- GaCd₂LiO₄ (I-42m), same cell size and shape as LiZn₂GaO₄: TASK calculated minimum vertical band gap 2.347 eV
- Zn₂Mg₃Te₅ (I-4m2), under uniaxial strain of +2.25% in the [001] direction: HSE12s calculated minimum vertical band gap 2.634 eV
- TlHSe (Pm), on the lattice of CsHSe: hybrid DFT (HSE06) calculated minimum vertical band gap 2.258 eV
- AlScN₂ (P4/mmm), pressurized to 4.5 GPa: vdW-DF3-opt1 calculated minimum vertical band gap 0.633 eV
- B5N4P (I-4): RS-DDH calculated minimum vertical band gap 5.130 eV
- Lu2WO6 (I-42m): hybrid DFT (HSE06) calculated minimum vertical band gap 5.883 eV
- Ag2HgO4 (I41/a): GW (G0W0@r2SCAN) calculated minimum vertical band gap 1.579 eV
- Sn₃Ca₂O₈ (C2/m), under uniaxial strain of -2% in the [010] direction: DD-r2SCANH calculated minimum vertical band gap 6.176 eV
- α-N (Pa-3), at 1.5 GPa: DD-r2SCANH calculated minimum vertical band gap 13.97 eV [measured: N2 (Pa-3): optical gap 8.5 eV (film, 6 K, VUV absorption)]
- CdFeCs₂C₆N₆ (Fm-3m), pressurized to 2 GPa: M11 calculated minimum vertical band gap 10.39 eV
- BiIrHf (F-43m), same cell size and shape as HfCoBi: sX-LDA calculated minimum vertical band gap 1.098 eV
- alpha-plumbous oxide, under uniaxial strain of -3% in the [001] direction: DD-PBE0 calculated minimum vertical band gap 3.181 eV [measured: unstrained PbO (P4/nmm): smallest direct gap 2.84 eV (300 K, optical absorption)]